Calculated properties

DFT (r2SCAN) gives RbCuCrTe2 (I-4m2) an atomic volume of 28.7 Å³ per atom.
SCAN predicts that SrCdYTaO6 (F-43m) (lattice parameters set to SrMgYTaO6 values) has a mh* (harmonic average over directions) of 0.557 m_0.
DFT (r2SCAN) gives MnPtZn2 (I4/mmm) (under 3 GPa pressure) a polycrystalline P-wave velocity of 4.631 km/s, a polycrystalline transverse sound velocity of 2.370 km/s and a Debye characteristic temperature from elastic data of 329.6 K.
r2SCAN+rVV10 predicts that NiTa2F12 (P-1) has a magnetic moment of 0.13 μ_B/atom.
hybrid DFT (HSE06) predicts that Mg6CdAl (P4/mmm) has a mean density of states in a window of roughly ±0.2 eV centred on EF of 0.353 states/eV per atom.
DFT (r2SCAN) predicts that Pb2GeHgTe4 (Cmmm) (lattice parameters set to Pb2SnHgTe4 values) has a mean NN distance of 3.133 Å and a mean bond length between the Ge site and its 6 nearest neighbours of 3.113 Å.
MS-PBEl gives AgInSn (R3m) an atomic volume of 23.0 Å³ per atom.
DFT (LDA) gives Ni3Cu (Pmm2) a calculated E_gap of 0.00 eV.
DFT (LDA) gives BI3 (P63/m) (under 6 GPa pressure) an atomic volume of 26.9 Å³ per atom. As measured, BI3 (P63/m) at ambient pressure has a volume of 38.96 Å³/atom (diffraction).
AM05 gives K2Au (P6/mmm) (lattice parameters set to K2Cu values) an elastic constant C44 of 1.85 GPa.
DFT (r2SCAN) predicts that MnPd8 (I4/mmm) (ferromagnetic (101) planes stacked antiferromagnetically) (remark: doubtful) has an energy relative to the FM-initialized state of 61.66 meV per Mn atom.
rev-vdW-DF2 gives CoNiCl6 (P-31m) an atomic volume of 21.1 Å³ per atom.
PET-MAD-S 1.6 (machine-learned potential) predicts that Ba2CaMgCd2N2As2 (Cm) has a lowest optical phonon frequency at Γ (imaginary shown as negative) of 49.47 cm-1.
DFT (r2SCAN) gives defect chalcopyrite HgIn2Te4 (I-4) an atomic volume of 36.3 Å³ per atom. As measured, it has a volume of 33.81 Å³/atom (diffraction).
HSE06+D3 gives NS2 (P-1) (under 4.5 GPa pressure) a B0 of 51 GPa.
DFT-PBEsol predicts that Os4FeGa5 (P4/mmm) (-0.8% (110) biaxial strain) has a mean density of states in a window of roughly ±0.2 eV centred on EF of 0.825 states/eV per atom, a spin polarization around the Fermi energy of -15.36 %, a largest local spin magnetic moment μ_spin of 0.975 μ_B, an E(ε) − E(0) of 2.462 meV/atom and a mean in-plane stress (negative in compression) of -3.662 GPa.